Task: estimate the MS-B86bl result for an iron atom occupying a platinum lattice site (Fe_Pt) in PtRhSi in F-43m (1 of 8 replaced) (remark: doubtful: it includes the strain energy of another functional's geometry).
Answer: substitution energy 1.56 eV

Q: What does PBEsol give for a silver atom occupying an indium lattice site (Ag_In) (14-fold site) in ordered Sr0.5Ca0.5LaIn2 in R-3m (1 of 16 replaced)?
A: The substitution energy is 0.46 eV.

Q: What does GAM give for a (001)-oriented surface of yttrium pentaphosphide in P21/m (5.2 Å slab)?
A: The surface energy is 0.75 J/m2.

Q: What does HSE06 give for the (100) surface of EuIn2Ir4Ge4 in I-42m (10.4 Å film)?
A: The calculated band gap is 0.00 eV.
In experiments on bulk EuIn2Ir4Ge4 (I-42m), the band gap is 0.26 eV (optical).

Q: What does r2SCAN give for AlIn5P5As in Cm?
A: The lattice constant a is 13.74 Å, the lattice constant b is 4.144 Å and the lattice constant c is 11.74 Å.

Task: estimate the r2SCAN result for a zinc atom occupying a silver lattice site (Zn_Ag) in Ga4CuAg in P4/mmm (1 of 4 replaced).
Answer: substitution energy -0.04 eV

Q: What does PBEsol give for ordered Mg0.75Zn0.25CN2 in C2?
A: The mean electron effective mass is 0.77 m_e.

Q: What does r2SCAN give for neutral interstitial hydrogen (H_i) in BiSnAg4 in F-43m (calculated in a cell of 24 atoms)?
A: The density of states within about 0.4 eV of the Fermi level is 0.312 states/eV per atom.

Task: estimate the r2SCAN result for Ga2Se2Te in I41md.
Answer: formation energy -0.62 eV/atom

Q: What does PET-MAD-S 1.6 (machine-learned potential) give for MgKRbH4 in I4mm?
A: The lowest optical phonon at the zone centre (negative if imaginary) is 99.54 cm⁻¹.

Task: estimate the HSE06 result for a film with its surfaces parallel to the (001) planes of Al2NiTi (roughly 12 angstroms thick, using the ordered phase's crystallographic axes).
Answer: calculated band gap 0.00 eV

Task: estimate the HSE06 result for a (11-20)-oriented surface of La2SrP in R3m (6.1 Å slab).
Answer: work function 2.53 eV